| Formula | Space group | Theory | Mean atomic volume [Å3/atom] | lab value |
|---|---|---|---|---|
| Pb6 S5 Se1 | P-3m1 | PET-OMat-S (machine-learned potential) | 28 | - |
| α-cristobalite SiO2 | P41212 | non-SCC DFTB (tight binding) | 14 | volume = 14.27 Å³/atom (296 K, diffraction) |
| Co1 Fe2 | Fmmm | EAM (force field) | 11 | - |
| Cs2SiF6 | Fm-3m | LDA | 18 | volume = 19.52 Å³/atom (diffraction) |
| Cd1 S1 Se1 Zn1 | I212121 | PET-OMat-S+D3(BJ) (machine-learned potential) | 24 | - |
| orthorhombic Sr2Si | Pnma | GGA-PBE | 34 | volume = 33.35 Å³/atom (diffraction) |
| Ge2 S6 Sn1 | C2 | r²SCAN | 25 | - |
| InAlSbBi | R3m | PET-OMat-S (machine-learned potential) | 35 | - |
| ZnSiCS | R3m | PET-OMat-S (machine-learned potential) | 14 | - |
| alpha-Fe2O3 | R-3c | r²SCAN | 10 | volume = 10.06 Å³/atom (diffraction) |
| Al1 As2 Ga1 In3 P3 | Pm | GGA-PBEsol | 24 | - |
| Be2YN2Br | P-6m2 | GGA-PBE | 13 | - |
| C1 N2 Nb1 Ti2 | Immm | SevenNet-l3i5 (machine-learned potential) | 10 | - |
| ordered Mg0.5Cd0.5S | Cm | LDA | 23 | - |
| ordered TaGe0.5Si1.5 | C2 | PET-OMat-S (machine-learned potential) | 15 | - |
| Cr3 V1 | Fm-3m | MACE-MPA-0 (machine-learned potential) | 12 | - |
| K2 Se3 | Cmc21 | PET-MAD-S 1.6 (machine-learned potential) | 31 | volume = 30.89 Å³/atom (diffraction) |
| Si8Ge3C3Sn2 | P3m1 | GGA-PBE | 19 | - |
| Lu2 O7 Si2 | C2/m | GGA-PBE | 13 | volume = 12.51 Å³/atom (293 K, diffraction) |
| rock-salt VC | Fm-3m | SevenNet-0 (machine-learned potential) | 9 | volume = 9.14 Å³/atom (diffraction) |
| Al12 Cu3 Pt1 | Im-3m | EAM (force field) | 15 | - |
| hexagonal CsCdBr3 | - | PET-MAD-S 1.6+D3(BJ) (machine-learned potential) | 34 | CsCdBr3 (P63mc): volume = 34.87 Å³/atom (293 K, diffraction) |
| WC-type ZrS | - | GGA-PBE | 18 | ZrS (P4/nmm): volume = 19.88 Å³/atom (diffraction) |
| C4 Nb1 Si3 | P3m1 | GGA-PBEsol | 11 | - |